C6H12O2 (P-1): theory against experiment

Volume
- calculated, HSE06+D3: 8.391 Å³/atom
- calculated, PET-OMAD-S+D3(BJ) (machine-learned potential): 8.127 Å³/atom
- calculated, r²SCAN+rVV10: 8.12 Å³/atom
- calculated, r²SCAN+D3(BJ): 8.204 Å³/atom
- calculated, HSE06+D3(BJ): 8.641 Å³/atom
- calculated, r²SCAN+D3(BJ)-ATM: 8.314 Å³/atom
- calculated, rVV10: 8.161 Å³/atom
- experiment: 8.85 Å³/atom (150 K, diffraction)